DFT results

| formula | space group | case | measured | method | remark | result |
|---|---|---|---|---|---|---|
| beta-ZrSi | - | Zr_Si[0] defect, Zr-rich case, periodic cell with 28 atoms | - | PET-MAD-S 1.6 (machine-learned potential) | - | defect formation enthalpy ΔHf 1.85 eV |
| hcp Cd(0001) slab | P6_3/mmc | slab thickness = 7.9 Å | - | PBE | - | average distance from each atom to its closest neighbor 3.020 Å; film thickness measured between the outermost atomic centers 5.640 Å; closest atom–atom distance 3.020 Å |
| Ge | I4_1/amd | - | - | rVV10 | - | computed band gap 0.00 eV |
| MoSTe | P-3m1 | ultrathin sheet, 2-layer | - | PBE+D3(BJ) | - | cleavage energy 0.52 J/m^2 |
| ordered In0.5Ga0.5N | Pmn2_1 | - | - | PET-OMat-S (machine-learned potential) | - | formation enthalpy -0.20 eV atom⁻¹ |
| CdMn3Te4 | P-3m1 | - | - | PBE | not the ground state | C13 39.15 GPa; C33 61.48 GPa; C44 12.17 GPa; highest spin moment of any atom 4.062 μB |
| HfSnS4(110) slab | Imma | slab thickness = 5.1 Å | - | PBEsol | - | E_vac − E_VBM 5.99 eV |
| Cd2Hg4S3Te3 | P3m1 | Se_S defect (next to 3 Cd and 1 Hg), 1 of 9 replaced | - | PBEsol | - | lattice parameter along the a axis 4.382 Å; unit cell dimension c 21.52 Å; mean dopant-site bond length (CN = 4) 2.690 Å; change in cell volume per atom 0.735 % |
| ordered Mg0.25Cd0.75S0.5Te0.5 | R3m | - | - | PBE | doubtful: it includes the strain energy of another functional's geometry | formation enthalpy -0.61 eV atom⁻¹ |
| NaCuCl2(11-20) slab | P3m1 | slab thickness = 8.1 Å | - | HSE06 | - | computed band gap 3.75 eV |
| AlCu | - | (11-20)-oriented slab, around 8 angstroms thick, outermost aluminum swapped out for cobalt | - | PBEsol | doubtful | electronic DOS in a window of about ±0.2 eV centered on the Fermi energy 0.610 states/eV per atom |
| ordered CsAl0.5Ga0.5S2 | C2 | - | - | r2SCAN | - | mass per unit volume 3.248 g cm⁻³; average distance from each atom to its closest neighbor 2.619 Å; lattice parameter along the a axis 7.520 Å; b 12.37 Å; unit cell dimension c 5.839 Å; lattice parameter β (conventional cell) 112.5 deg |
| K3TaNbSbO9 | Amm2 | - | - | PBEsol | - | formation enthalpy -2.33 eV atom⁻¹ |
| ordered In0.5Ga0.5S0.25Te0.75 | P3m1 | Mg_In defect (next to 1 In and 3 S), 12.5% Mg doping | - | PBEsol+D3 | doubtful | net spin magnetisation per cell 0.000 μB; highest spin moment of any atom 0.000 μB |
| GeSb2Te4 | R-3m | V_Sb[0] defect, cell size N_atoms = 28 | - | PBE | - | electronic DOS in a window of about ±0.4 eV centered on the Fermi energy 0.501 states/eV per atom |
| zinc-blende GaN | F-43m | C_N defect, 1 of 16 replaced | - | SevenNet-l3i5 (machine-learned potential) | - | substitution energy E_sub 2.64 eV |
| zinc-blende CdO(110) slab | - | slab thickness = 10.9 Å | bulk CdO (Fm-3m): optical gap = 2.1 eV (mostly optical gaps, may exceed electronic gap) | optB88-vdW | - | computed band gap 0.45 eV |
| Hf2TiN3(001) slab | Immm | slab thickness = 18.7 Å | - | PBEsol | - | average distance from each atom to its closest neighbor 2.157 Å; film thickness measured between the outermost atomic centers 16.98 Å; closest atom–atom distance 2.048 Å |
| β-H2NiO2 | - | - | ordered moment = 2 μB (beta, brucite type, powder, for Ni, neutron diffraction) | LDA | - | highest spin moment of any atom 1.573 μB |
| InGaZnO4 | R3m | - | - | PBE | - | formation enthalpy -1.62 eV atom⁻¹ |
| In2GaAl3N6 | P31m | Ge_Al defect, 1 of 9 replaced | - | PBE | - | lattice parameter along the a axis 5.705 Å; unit cell dimension c 5.393 Å; mean dopant-site bond length (CN = 4) 1.961 Å; change in cell volume per atom 1.263 % |
| Si3C2Ge | I-4m2 | (100) surface, 8.2 Å film | - | r2SCAN | - | computed band gap 0.00 eV |
| Al2SiO5 | Pnnm | neutral O interstitial, 32-atom cell | - | PBE | - | maximum host-atom displacement Δr_max 0.294 Å |
| HfPdSi | Pnma | - | - | AM05 | doubtful: it includes the strain energy of another functional's geometry | formation enthalpy -1.04 eV atom⁻¹ |
| chalcopyrite CdGeAs2 | - | - | - | SevenNet-0 (machine-learned potential) | - | V/N 26.4 Å3/atom |
| L12 Pt3Ni(111) slab | Pm-3m | slab thickness = 9.0 Å | - | PBE | not the ground state | surface energy per unit area 1.57 J/m^2 |
| SrMg2Sb2 | P-3m1 | - | - | r²SCAN0 | - | computed largest Eg near the Fermi energy 2.470 eV; computed E_gap (HOMO-LUMO) 2.470 eV |
| CuRu3 | Pm-3m | - | - | BLYP | doubtful: it includes the strain energy of another functional's geometry | mixing energy relative to Cu and Ru in the Fm-3m structure 255.2 meV atom⁻¹ |
| ordered Sn0.5Ge1.5SiN4 | Pm | V_Ge[0] defect (site 3 of 3), cell size N_atoms = 28 | - | HSE06 | - | computed largest Eg near the Fermi energy 0.704 eV; computed E_gap (HOMO-LUMO) 0.419 eV; net spin magnetisation per cell 4 μB; highest spin moment of any atom 0.629 μB |
| LiP5(100) slab | Pna2_1 | slab thickness = 15.8 Å | - | HSE06 | doubtful: the cells may differ in a second way, such as a distortion that only some of them made, so their differences needn't come from the stated change | computed direct band gap 1.535 eV |
| ordered GeS0.25Se0.75 | Pm | - | - | rev-vdW-DF2 | - | formation enthalpy -0.28 eV atom⁻¹ |
| NaBiTi2O6 | R3 | - | NaBiTi2O6 (alloy, R3c): band gap = 3.26 eV (diffuse reflectance) | r2SCAN | - | computed largest Eg near the Fermi energy 3.095 eV; computed E_gap (HOMO-LUMO) 3.095 eV |